Simulation summary

- IrBa₂O₄ (P4/mmm): LDA (remark: not the ground state; doubtful: the moment doesn't fit the electron count, so bands are partly filled on this k-mesh) largest spin moment on one atom 1.450 μB; vs lab value: IrBa2O4 (I4/mmm): ordered moment = 0.34 μB (for Ir, muon spin rotation)
- GeCu2O4 (Fddd): PBEsol+SOC largest spin moment on one atom 0.541 μB, largest orbital moment on one atom, in size 0.033 μB; vs lab value: GeCu2O4 (I41/amd): ordered moment = 0.89 μB (for Cu, 2 K, neutron powder diffraction)